compound & symmetry & system & method & result & experimental value \\
\hline
LuFeO3 orthoferrite (100) & - & 8.3 Å thin film & r2SCAN & total magnetic moment per atom 1.00 μ_B/atom & - \\
Mg2SeTe & P3m1 & - & r2SCAN-L & volume 29.4 Å³/atom & - \\
Mg2C3 & C2/m & Ge substituting for C (5-fold site), 1 in 24 & HSE06 & calculated largest eigenvalue gap in the neighborhood of the Fermi level 1.894 eV; calculated energy separation between the highest filled and lowest empty states 1.894 eV & - \\
Sc2Ni2Zn & Immm & (010) surface, 10.2 Å film & r2SCAN+rVV10 & density of states within about 0.2 eV of the Fermi energy 0.770 states/eV per atom & - \\
zircon-type lutetium orthovanadate & I41/amd & - & r2SCAN & volume 12.7 Å³/atom & volume = 12.80 Å³/atom (298 K, diffraction) \\
Zr2I2BrCl & P1 & - & r2SCAN+D3(BJ)-ATM & volume 29.5 Å³/atom & - \\
Ti2VSn & P4/mmm & (110) surface, 7.0 Å film & PBEsol & γ_surf 1.76 J/m² & - \\
BaSnGe & P2/c & - & HSE06 & density of states within about 0.4 eV of the Fermi energy 0.105 states/eV per atom & - \\